| Crystal | Space group | System | Functional | Remark | Result | observed |
|---|---|---|---|---|---|---|
| NiPd | R-3m | - | PBEsol | - | density of states within about 0.2 eV of the Fermi level 1.664 states/eV per atom; mean Fermi velocity 2.820 10⁵ m/s; spin polarisation near the Fermi level -77.74 %; largest spin moment on one atom 0.866 μB | - |
| Ti5C2N3 | R-3m | +2% biaxial strain in the (0001) plane, other dimensions held | PBE | - | density of states within about 0.2 eV of the Fermi level 0.307 states/eV per atom | - |
| PtMn3 | Pm-3m | - | PBEsol | not the ground state | density of states within about 0.2 eV of the Fermi level 1.206 states/eV per atom; spin polarisation near the Fermi level 15.64 %; shear modulus (Hill average) 194.0 GPa; Young's modulus (Hill average) 476.8 GPa; elastic constant C11 471.4 GPa; elastic constant C12 204.2 GPa | - |
| ordered PdGe0.5Si0.5 | P2_1/m | +4.5% shear deformation between [001] and [100] | r2SCAN | - | density of states within about 0.2 eV of the Fermi level 0.279 states/eV per atom; energy relative to the unstrained cell 9.078 meV/atom; shear stress 4.201 GPa | - |
| bcc Fe | Im-3m | - | PBE | - | density of states within about 0.2 eV of the Fermi level 0.961 states/eV per atom; mean Fermi velocity 3.953 10⁵ m/s; spin polarisation near the Fermi level 47.43 %; largest spin moment on one atom 2.231 μB | ordered moment = 2.22 μB (bcc, for Fe, polarised neutron diffraction) |
| TaGeSi | P3_212 | under biaxial strain of +2% in the (11-20) plane | PBEsol | - | density of states within about 0.2 eV of the Fermi level 0.404 states/eV per atom; energy relative to the unstrained cell 15.49 meV/atom; mean in-plane stress, positive in tension 8.002 GPa | - |
| AuC6 | P6/mmm | at 12 gigapascals | PBEsol | - | density of states within about 0.2 eV of the Fermi level 0.134 states/eV per atom | - |
| LaVO2S | P4/mmm | - | PBE | - | density of states within about 0.2 eV of the Fermi level 0.558 states/eV per atom; spin polarisation near the Fermi level 54.63 % | - |
| CoAs2 | Pnnm | +2% uniaxial strain along [100] | PBEsol | - | density of states within about 0.2 eV of the Fermi level 0.362 states/eV per atom | - |
| CuInF4 | Cmmm | +3.6% shear deformation between [010] and [100] | PBE+U | doubtful | density of states within about 0.2 eV of the Fermi level 0.203 states/eV per atom; spin polarisation near the Fermi level -76.64 % | - |
| alabandite (MnS) | - | under biaxial strain of +2.4% in the (001) plane | SCAN | not the ground state | density of states within about 0.2 eV of the Fermi level 0.173 states/eV per atom; mean Fermi velocity 3.974 10⁵ m/s; spin polarisation near the Fermi level 25.87 %; largest spin moment on one atom 4.465 μB | unstrained MnS (α, Fm-3m): ordered moment = 5 μB (for Mn, 4.2 K) |
| HfTaN2 | P-6m2 | - | PBE | - | density of states within about 0.2 eV of the Fermi level 0.333 states/eV per atom; mean Fermi velocity 4.797 10⁵ m/s | - |
| Co2InSb | P21 | - | PBEsol | doubtful: the average over energy may be far from the value at the Fermi level itself, and can even change the other way | density of states within about 0.2 eV of the Fermi level 0.597 states/eV per atom | - |
| NbSe2 | - | sheet | PBE | - | density of states within about 0.2 eV of the Fermi level 0.866 states/eV per atom | - |
| ordered Hf0.5Ti0.5Si | Pmn2_1 | - | r2SCAN | - | density of states within about 0.2 eV of the Fermi level 0.248 states/eV per atom | - |
| SiGa | I-4m2 | - | r2SCAN | - | density of states within about 0.2 eV of the Fermi level 0.379 states/eV per atom; mean Fermi velocity 12.52 10⁵ m/s | - |
| D023 ZrAl3 | I4/mmm | - | r2SCAN | - | density of states within about 0.2 eV of the Fermi level 0.253 states/eV per atom; melting point 1874 K | melting point = 1853 K |
| theta-TaN | - | under biaxial strain of +1.5% in the (0001) plane | PBEsol | - | density of states within about 0.2 eV of the Fermi level 0.038 states/eV per atom; energy relative to the unstrained cell 11.94 meV/atom; mean in-plane stress, positive in tension 11.74 GPa | - |
| Pt4GeSi3 | Pm | -3.6% biaxial strain in the (100) plane, other dimensions held | PW91+SOC | - | density of states within about 0.2 eV of the Fermi level 0.248 states/eV per atom | - |
| MoP2 | C2/m | +1.12% shear strain between [010] and [001] | optB88-vdW | - | density of states within about 0.2 eV of the Fermi level 0.242 states/eV per atom | - |
| TiAl | P-3m1 | - | r2SCAN+rVV10 | - | density of states within about 0.2 eV of the Fermi level 0.693 states/eV per atom; mean Fermi velocity 4.079 10⁵ m/s | - |
| Hf4Zr3Mn | Pmm2 | +3.38% shear strain between [001] and [010] | PBE | - | density of states within about 0.2 eV of the Fermi level 0.999 states/eV per atom; spin polarisation near the Fermi level 9.07 %; largest spin moment on one atom 3.260 μB; energy relative to the unstrained cell 2.412 meV/atom; shear stress 1.004 GPa | - |
| MoZrTaTe6 | - | freestanding sheet | PBEsol | - | density of states within about 0.2 eV of the Fermi level 0.598 states/eV per atom; largest spin moment on one atom 0.000 μB | - |
| MnFeNi6 | P4/mmm | under biaxial strain of +0.5% in the (001) plane | SCAN | - | density of states within about 0.2 eV of the Fermi level 0.436 states/eV per atom; spin polarisation near the Fermi level -33.52 %; largest spin moment on one atom 3.623 μB | - |
| ordered Hf0.5Ti0.5NbC2 | R3m | - | r2SCAN | - | density of states within about 0.2 eV of the Fermi level 0.282 states/eV per atom | - |
| TiCrC2 | R-3m | +1.5% biaxial strain in the (11-20) plane | LDA (VWN) | - | density of states within about 0.2 eV of the Fermi level 0.480 states/eV per atom; mean Fermi velocity 2.841 10⁵ m/s | - |
| Mn3AlC | Pm-3m | uniaxial strain ∥ [110]: -2.4% | revPBE | - | density of states within about 0.2 eV of the Fermi level 0.734 states/eV per atom; spin polarisation near the Fermi level -41.70 %; largest spin moment on one atom 1.333 μB | unstrained Mn3AlC (perovskite type, Pm-3m): ordered moment = 1.25 μB (for Mn) |
| A15 Cr3Si | - | under biaxial strain of -1% in the (110) plane | r2SCAN | - | density of states within about 0.2 eV of the Fermi level 0.639 states/eV per atom; energy relative to the unstrained cell 3.872 meV/atom; mean in-plane stress, positive in tension -5.687 GPa | - |
| Bi2FeScO6 | P4/mmm | - | PBEsol | - | density of states within about 0.2 eV of the Fermi level 0.500 states/eV per atom; spin polarisation near the Fermi level -77.01 %; largest spin moment on one atom 2.297 μB | - |
| Pd2Si | P63/mmc | - | AM05 | - | density of states within about 0.2 eV of the Fermi level 0.451 states/eV per atom | - |
| B20 NiSi | P213 | +2.4% biaxial strain in the (001) plane | LDA | - | density of states within about 0.2 eV of the Fermi level 0.314 states/eV per atom | - |
| TaMoN2 | P-3m1 | ε_biax = +1.6% in the (10-10) plane, all other strains zero | PBEsol | - | density of states within about 0.2 eV of the Fermi level 0.407 states/eV per atom; mean Fermi velocity 5.980 10⁵ m/s; energy relative to the unstrained cell 13.54 meV/atom; mean in-plane stress, positive in tension 13.58 GPa | - |